Computed values

| Compound | Symmetry | Case | experimental value | Method | Result |
|---|---|---|---|---|---|
| ordered Ta0.5Nb0.5P | No. 44 | Si_P (site 3 of 6), 8.33% Si substitution | - | PBE | lattice parameter a 3.358 Å; b 3.338 Å; unit-cell parameter c 34.28 Å; ⟨d⟩ from the doped site to its 6 NNs 2.562 Å; atomic volume change ΔΩ/Ω_0 0.471 % |
| CrB-type niobium monoboride | - | - | a = 3.298, b = 8.724, c = 3.166 Å (diffraction, on the paper's own axes), density = 7.6 g/cm³ (orthorhombic, theoretical density) | PBEsol | lattice parameter a 3.277 Å; b 8.690 Å; unit-cell parameter c 3.153 Å; ρ_calc 7.674 g/cc; mean nearest-neighbor separation 2.136 Å; minimum distance between any two atoms 1.877 Å |
| Li4GeO4 (lithium orthogermanate) | No. 63 | Al_Ge, 1/4 substitution | - | PBEsol | lattice parameter a 7.817 Å; b 7.337 Å; unit-cell parameter c 6.007 Å; ⟨d⟩ from the doped site to its 4 NNs 1.775 Å; atomic volume change ΔΩ/Ω_0 -0.054 % |
| ordered Hf0.25Ti0.75O2 | No. 3 | Sn_Ti (site 2 of 3), 1/6 substitution | - | r2SCAN | lattice parameter a 4.673 Å; b 5.579 Å; unit-cell parameter c 5.018 Å; ⟨d⟩ from the doped site to its 6 NNs 2.069 Å; atomic volume change ΔΩ/Ω_0 1.671 % |
| Mo3InSe3 | No. 176 | - | a = 8.88, c = 4.49 Å | PBEsol | lattice parameter a 8.745 Å; unit-cell parameter c 4.478 Å; ρ_calc 7.162 g/cc; mean nearest-neighbor separation 2.692 Å; minimum distance between any two atoms 2.589 Å |
| MgCd3Zn2S6 | P3m1 | - | - | PBE | lattice parameter a 4.045 Å; unit-cell parameter c 19.99 Å |
| ordered GaTe0.25Se0.75 | No. 10 | - | - | r2SCAN+D3(BJ) | lattice parameter a 6.625 Å; b 3.845 Å; unit-cell parameter c 16.36 Å; ρ_calc 5.129 g/cc; mean nearest-neighbor separation 2.467 Å; angle between the a and c axes of the conventional cell 90.92 ° |
| BiYO3 | P3m1 | - | - | PBE | lattice parameter a 3.761 Å; unit-cell parameter c 6.044 Å; ρ_calc 7.758 g/cc; mean nearest-neighbor separation 2.326 Å; minimum distance between any two atoms 2.274 Å |
| beta-trisilicon tetranitride | No. 176 | Sb_Si, 1/12 substitution | - | PBE | lattice parameter a 7.795 Å; unit-cell parameter c 2.987 Å; ⟨d⟩ from the doped site to its 4 NNs 2.049 Å; atomic volume change ΔΩ/Ω_0 4.649 % |
| delta-MoN | P63mc | Sn substituting for Mo (site 2 of 2), 12.5% Sn | - | r2SCAN | lattice parameter a 5.785 Å; unit-cell parameter c 5.768 Å; ⟨d⟩ from the doped site to its 6 NNs 2.297 Å; atomic volume change ΔΩ/Ω_0 3.567 % |
| Sc2GaN3 | No. 139 | Cd_Ga, 1/5 substitution | - | PBEsol | lattice parameter a 3.134 Å; unit-cell parameter c 13.37 Å; ⟨d⟩ from the doped site to its 6 NNs 2.370 Å; atomic volume change ΔΩ/Ω_0 2.145 % |
| RhAl (rhodium aluminide) | No. 166 | - | RhAl (Pm-3m): density = 8.1 g/cm³ (X-ray) | PBE | lattice parameter a 4.243 Å; unit-cell parameter c 5.198 Å; ρ_calc 7.983 g/cc; mean nearest-neighbor separation 2.599 Å; mean bond length at the Rh site for 8-fold coordination 2.599 Å |